When TaSi$_{7}$C$_{8}$ (space group R3m, No. 160) is calculated with r²SCAN, the mass per unit volume is 4.535 g/cc, the mean nearest-neighbour (NN) spacing is 1.903 angstrom, the length of lattice vector a is 3.115 angstrom, the c lattice constant is 61.91 angstrom and the average distance from the Ta site to its 4 nearest neighbors is 2.060 angstrom.
When WCrGe$_{2}$Si$_{2}$ (space group Amm2, No. 38) ((100)-plane biaxial strain: +2%) is calculated with GGA-PBE, the distance from W to its farthest first-shell neighbor is 2.812 angstrom and the ε$_{zz}$ (z normal to the (100) plane) is -0.736 %.
When LiNbO$_{3}$ (space group Pm-3m, No. 221) is calculated with MACE-MPA-0 (machine-learned potential), the formation energy per atom is -2.46 eV/atom. As measured, LiNbO3 (rhombohedral, R3c) has a formation enthalpy of -1342 kJ/mol (powder, 298 K, oxide melt solution calorimetry with thermochemical cycle).
When a two-dimensional structure of ZnWO$_{4}$ is calculated with GGA-PBEsol, the length of lattice vector a is 4.768 angstrom, the lattice constant b is 4.801 angstrom, the mean nearest-neighbour (NN) spacing is 1.846 angstrom and the out-of-plane distance between the outermost atoms is 4.415 angstrom.
We ran PET-OMat-S (machine-learned potential) on Mg$_{3}$CdO$_{4}$ (space group Pm-3m, No. 221) ((001)-plane biaxial strain: +2%) and found that its average volume per atom is 11.2 Å^3/atom.
When HfTiGe$_{2}$O$_{8}$ (space group I-4, No. 82) is calculated with GGA-PBE, the theoretical E$_{gap}$ is 2.70 eV.
When ReMoO$_{6}$ (space group Amm2, No. 38) is calculated with rev-vdW-DF2, the mass per unit volume is 6.276 g/cc, the mean nearest-neighbour (NN) spacing is 1.811 angstrom, the length of lattice vector a is 3.765 angstrom, the lattice constant b is 3.775 angstrom, the c lattice constant is 14.08 angstrom and the average distance from the Re site to its 5 nearest neighbors is 1.870 angstrom.
When Ag$_{3}$TaSb$_{2}$O$_{9}$ (space group P-3m1, No. 164) is calculated with LDA, the formation energy per atom is -1.45 eV/atom.
We ran r²SCAN on SiGe$_{7}$ (space group Cm, No. 8) ((010)-plane biaxial strain: +1%) and found that its distance from Ge to its farthest first-shell neighbor is 2.490 angstrom and its ε$_{zz}$ (z normal to the (010) plane) is -0.356 %.
We ran GGA-PBE on cubic SrZrO$_{3}$ (space group Pm-3m, No. 221) ((111)-plane biaxial strain: +1%) and found that its length of lattice vector a is 4.182 angstrom, its mass per unit volume is 5.152 g/cc, its mean nearest-neighbour (NN) spacing is 2.261 angstrom, its shortest Sr–neighbor distance in the first coordination shell is 2.939 angstrom, its distance from Sr to its farthest first-shell neighbor is 2.975 angstrom and its ε$_{zz}$ (z normal to the (111) plane) is -0.790 %. Experiment gives unstrained SrZrO3 (cubic perovskite, Pm-3m) a = 4.154 Å. Experiment gives unstrained SrZrO3 (cubic, Pm-3m) a density of 5.48 g/cm³ (theoretical density).
When a two-dimensional structure of InS (using the InSe cell parameters) is calculated with HSEsol, the theoretical E$_{gap}$ is 2.10 eV.
When NbSnPtS$_{6}$ (space group Cm, No. 8) ((010)-plane biaxial strain: -1.6%) is calculated with PBE+D3(BJ), the average volume per atom is 19.4 Å^3/atom.